First-principles data

At the r2SCAN level, RhNi4Al5 in P3m1 (at 2 GPa) shows a lattice parameter a of 2.730 Å, a lattice parameter c of 19.72 Å, a crystal density of 6.168 g/cm³, an avg. NN distance r_NN of 2.424 Å and a ⟨d_NN⟩ (Rh site, 12-fold coordination) of 2.644 Å.
At the r²SCAN+rVV10 level, monoclinic ZrMo₂Se₄Te₂ in Cm, monoclinic (+3% biaxial strain in the (010) plane) shows a lattice parameter a of 14.13 Å, a length of lattice vector b of 3.408 Å, a lattice parameter c of 10.84 Å, a crystal density of 6.328 g/cm³, an avg. NN distance r_NN of 2.611 Å and a min. Se–1NN distance of 2.530 Å.
At the r2SCAN level, InGa5Al2P2As6 in Fmm2 (-4.5% biaxial strain in the (001) plane) shows a lattice parameter a of 7.660 Å, a length of lattice vector b of 7.661 Å, a lattice parameter c of 23.58 Å, a crystal density of 4.938 g/cm³, an avg. NN distance r_NN of 2.401 Å and a min. Ga–1NN distance of 2.360 Å.
At the r2SCAN level, HfWO4 in P4/nmm (+1% biaxial strain in the (001) plane) shows a lattice parameter a of 3.584 Å, a lattice parameter c of 9.745 Å, a crystal density of 11.31 g/cm³, an avg. NN distance r_NN of 2.159 Å, a min. O–1NN distance of 2.145 Å and a maximum first-shell bond length around oxygen of 2.534 Å.
At the r2SCAN level, Mg6RhPt5 in Cmmm (-3% uniaxial strain along [010]) shows a lattice parameter a of 4.276 Å, a length of lattice vector b of 12.60 Å, a lattice parameter c of 6.775 Å, a crystal density of 11.14 g/cm³, an avg. NN distance r_NN of 2.686 Å and a min. Mg–1NN distance of 2.676 Å.
At the PBEsol level, NiAg in Pmma (spins alternating (010) planes) shows a lattice parameter a of 4.358 Å, a length of lattice vector b of 2.692 Å, a lattice parameter c of 4.605 Å, a crystal density of 10.24 g/cm³ and an avg. NN distance r_NN of 2.595 Å.
According to r2SCAN, monoclinic tantalum diarsenide (TaAs₂) in C2/m, monoclinic (-3% uniaxial strain along [010]) has a lattice parameter a of 9.405 Å, a length of lattice vector b of 3.319 Å, a lattice parameter c of 7.840 Å, a crystal density of 10.31 g/cm³, an avg. NN distance r_NN of 2.595 Å and a min. Ta–1NN distance of 2.651 Å. Experiment gives TaAs2 (monoclinic C2/m) a = 9.343, b = 3.386, c = 7.762 Å (X-ray powder diffraction, on the paper's own axes). Experiment gives unstrained TaAs2 (NbAs2 type, C2/m) a density of 10.34 g/cm³ (X-ray density, X-ray diffraction).
At the r2SCAN level, orthorhombic NiPtCuAl₃ in Pmm2, orthorhombic (at 2.5 GPa) shows a lattice parameter a of 4.172 Å, a length of lattice vector b of 4.174 Å, a lattice parameter c of 5.388 Å, a crystal density of 7.048 g/cm³, an avg. NN distance r_NN of 2.447 Å and a min. Al–1NN distance of 2.459 Å.
According to r2SCAN, tetragonal LaRuC₂ in P4₁, tetragonal has a lattice parameter a of 3.972 Å, a lattice parameter c of 15.23 Å, a crystal density of 7.298 g/cm³ and an avg. NN distance r_NN of 1.904 Å.
According to HSE06, orthorhombic K₂SnAs₂ in Ibam, orthorhombic has a lattice parameter a of 7.311 Å, a length of lattice vector b of 13.47 Å, a lattice parameter c of 6.948 Å, a crystal density of 3.365 g/cm³, an avg. NN distance r_NN of 2.930 Å and a min. K–1NN distance of 3.381 Å.
According to r2SCAN, Ir5Ni in Amm2 has a lattice parameter a of 4.367 Å, a length of lattice vector b of 2.719 Å, a lattice parameter c of 13.96 Å, a crystal density of 20.43 g/cm³, an avg. NN distance r_NN of 2.649 Å and a min. Ir–1NN distance of 2.627 Å.
At the r2SCAN level, orthorhombic Ta₆VFe in Fmmm, orthorhombic shows a lattice parameter a of 6.356 Å, a length of lattice vector b of 6.360 Å, a lattice parameter c of 13.03 Å, a crystal density of 15.04 g/cm³ and an avg. NN distance r_NN of 2.738 Å.
According to PBEsol, MnAlGe in Pmmn (spins up-down-up-down) has a lattice parameter a of 3.877 Å, a length of lattice vector b of 3.876 Å, a lattice parameter c of 5.834 Å, a crystal density of 5.854 g/cm³ and an avg. NN distance r_NN of 2.513 Å. Measurements on MnAlGe (tetragonal, P4/nmm) find a density of 5.65 g/cm³.
According to r2SCAN, rhombohedral In₂Al₅As₆Sb in R3m, rhombohedral (+0.75% uniaxial strain along [1-100]) has a lattice parameter a of 4.158 Å, a lattice parameter c of 71.36 Å, a crystal density of 4.384 g/cm³, an avg. NN distance r_NN of 2.504 Å, a min. Sb–1NN distance of 2.645 Å and a maximum first-shell bond length around antimony of 2.706 Å.
According to HSE06, K4Cu2AsSb in Amm2 has a lattice parameter a of 6.178 Å, a length of lattice vector b of 10.35 Å, a lattice parameter c of 7.725 Å, a crystal density of 3.228 g/cm³, an avg. NN distance r_NN of 2.902 Å and a min. Sb–1NN distance of 2.528 Å.
At the r2SCAN level, tetragonal Ca₂Sn₂SeS₃ in I4/mmm, tetragonal shows a lattice parameter a of 5.827 Å, a lattice parameter c of 11.64 Å, a crystal density of 4.141 g/cm³ and an avg. NN distance r_NN of 2.883 Å.
According to r2SCAN, orthorhombic Ti₂NbN₃ in Immm, orthorhombic (-3% biaxial strain in the (010) plane) has a lattice parameter a of 2.941 Å, a length of lattice vector b of 4.358 Å, a lattice parameter c of 8.876 Å, a crystal density of 6.735 g/cm³, an avg. NN distance r_NN of 2.065 Å and a min. N–1NN distance of 2.044 Å.
According to HSE06, thortveitite-type scandium pyrogermanate (at 9 GPa) has a lattice parameter a of 6.474 Å, a length of lattice vector b of 8.486 Å, a lattice parameter c of 4.841 Å, a crystal density of 4.430 g/cm³, an avg. NN distance r_NN of 1.782 Å and a min. Sc–1NN distance of 2.041 Å.
According to r²SCAN+rVV10, WMo2Se2Te4 in P-6m2 has a lattice parameter a of 3.456 Å, a lattice parameter c of 21.54 Å, a crystal density of 7.781 g/cm³ and an avg. NN distance r_NN of 2.661 Å.
According to r²SCAN+D3(BJ), C2H8ClN5O in P-1 has a lattice parameter a of 6.102 Å, a length of lattice vector b of 6.136 Å, a lattice parameter c of 8.744 Å, a crystal density of 1.602 g/cm³, an avg. NN distance r_NN of 1.140 Å and a min. N–1NN distance of 1.019 Å.
According to HSE06, hexagonal perovskite barium nickelate (+2% biaxial strain in the (11-20) plane) has a lattice parameter a of 5.714 Å, a lattice parameter c of 4.874 Å, a crystal density of 5.975 g/cm³, an avg. NN distance r_NN of 2.055 Å, a min. Ni–1NN distance of 1.868 Å and a maximum first-shell bond length around nickel of 1.869 Å. As measured, unstrained BaNiO3 (hexagonal, P63/mmc) has a = 5.629, c = 4.811 Å.
At the r2SCAN level, Sr3N2 in C2/m (-3% uniaxial strain along [100]) shows a lattice parameter a of 15.46 Å, a length of lattice vector b of 4.121 Å, a lattice parameter c of 10.18 Å, a crystal density of 4.539 g/cm³, an avg. NN distance r_NN of 2.536 Å and a min. N–1NN distance of 2.457 Å.
According to PBEsol, In4AsSb3 in I222 has a lattice parameter a of 3.148 Å, a length of lattice vector b of 8.089 Å, a lattice parameter c of 16.11 Å, a crystal density of 7.282 g/cm³ and an avg. NN distance r_NN of 2.890 Å.
At the HSE06 level, rhombohedral In₄Al₃P₅As₂ in R3m, rhombohedral (at 2 GPa) shows a lattice parameter a of 4.044 Å, a lattice parameter c of 69.50 Å, a crystal density of 4.276 g/cm³, an avg. NN distance r_NN of 2.434 Å, a min. P–1NN distance of 2.340 Å and a maximum first-shell bond length around phosphorus of 2.540 Å.
At the HSE06 level, orthorhombic Mg₅TeSe₄ in Immm, orthorhombic shows a lattice parameter a of 3.922 Å, a length of lattice vector b of 5.566 Å, a lattice parameter c of 19.65 Å, a crystal density of 4.374 g/cm³, an avg. NN distance r_NN of 2.719 Å and a min. Se–1NN distance of 2.693 Å.
According to r2SCAN, hexagonal LuNiPb in P6₃mc, hexagonal (at 8 GPa) has a lattice parameter a of 4.415 Å, a lattice parameter c of 6.742 Å, a crystal density of 12.86 g/cm³, an avg. NN distance r_NN of 2.684 Å, a min. Pb–1NN distance of 2.599 Å and a maximum first-shell bond length around lead of 3.115 Å.
According to PBEsol, L10 NiPt has a lattice parameter a of 2.678 Å, a lattice parameter c of 3.575 Å, a crystal density of 16.44 g/cm³ and an avg. NN distance r_NN of 2.604 Å.
At the r2SCAN level, orthorhombic Ba₃Ge₄ in Cmmm, orthorhombic (-1% biaxial strain in the (001) plane) shows a lattice parameter a of 11.69 Å, a length of lattice vector b of 12.16 Å, a lattice parameter c of 12.27 Å, a crystal density of 5.348 g/cm³, an avg. NN distance r_NN of 2.913 Å and a min. Ba–1NN distance of 3.282 Å. Experiment gives Ba3Ge4 (Cmmm) a = 11.799, b = 12.21, c = 12.097 Å (diffraction, on the paper's own axes).
According to r2SCAN, orthorhombic Zr₃NiO in Cmcm, orthorhombic (+0.75% biaxial strain in the (010) plane) has a lattice parameter a of 3.360 Å, a length of lattice vector b of 10.88 Å, a lattice parameter c of 8.855 Å, a crystal density of 7.148 g/cm³, an avg. NN distance r_NN of 2.373 Å and a min. Ni–1NN distance of 2.658 Å.
At the r2SCAN level, orthorhombic AgZn₅ in Cmmm, orthorhombic (-0.75% uniaxial strain along [010]) shows a lattice parameter a of 3.880 Å, a length of lattice vector b of 11.73 Å, a lattice parameter c of 3.842 Å, a crystal density of 8.258 g/cm³, an avg. NN distance r_NN of 2.693 Å and a min. Zn–1NN distance of 2.674 Å.
At the r2SCAN level, In4PAsSb2 in Fmm2 shows a lattice parameter a of 8.879 Å, a length of lattice vector b of 8.885 Å, a lattice parameter c of 12.58 Å, a crystal density of 5.411 g/cm³ and an avg. NN distance r_NN of 2.664 Å.
At the r2SCAN level, Ta2IrAl3 in P63/mmc (at 4 GPa) shows a lattice parameter a of 5.096 Å, a lattice parameter c of 7.988 Å, a crystal density of 11.74 g/cm³, an avg. NN distance r_NN of 2.618 Å, a min. Ta–1NN distance of 2.859 Å and a maximum first-shell bond length around tantalum of 3.154 Å.